Task: estimate the PBE+D3(BJ) result for WPtS4 (P-6m2) (biaxially strained by -1% in the (0001) plane).
Answer: calculated E_gap 0.0 eV

Q: What does B3LYP give for MgZnO2 (P3m1)?
A: The calculated E_gap is 3.8 eV.
Experimentally, MgZnO2 (alloy, P63mc) has a band gap of 4.5 eV (film).

Task: estimate the PBEsol result for PbSb2O6 (P-31m).
Answer: calculated E_gap 1.9 eV
Experimentally, it has a band gap of 3.54 eV (powder, UV-vis diffuse reflectance).

Task: estimate the LDA result for BaSrZr2O6 (Pmm2) (+3% uniaxial deformation along [001]).
Answer: calculated E_gap 3.4 eV

Task: estimate the r2SCAN result for Cd2HgZnS4 (P3m1).
Answer: calculated E_gap 0.9 eV

Task: estimate the optB88-vdW result for HfZrTi2Ge4Si4 (C222) (+0.75% uniaxial deformation along [010]).
Answer: calculated E_gap 0.0 eV

Task: estimate the LDA result for Ga2SeS (P-6m2) (-3.6% biaxial strain in the (0001) plane).
Answer: calculated E_gap 1.4 eV

Task: estimate the HSE06@PBE result for Al3P2As (P3m1) (+0.5% uniaxial strain along [0001]).
Answer: calculated E_gap 2.0 eV

Task: estimate the PBE result for TaNbAsP (Imm2) (biaxially strained by -1.5% in the (010) plane).
Answer: calculated E_gap 0.0 eV

Task: estimate the PBEsol+D3(BJ) result for In2SSe2 (P-3m1) (-1% biaxial strain in the (0001) plane) (remark: doubtful: the gap is so narrow that the bands may be crossed or inverted).
Answer: calculated E_gap 0.1 eV

Task: estimate the PBEsol result for LaAu (Cmcm) (at p = 1 GPa).
Answer: calculated E_gap 0.0 eV

Q: What does PBE give for Co4Ag5Sn3 (P3m1)?
A: The calculated E_gap is 0.0 eV.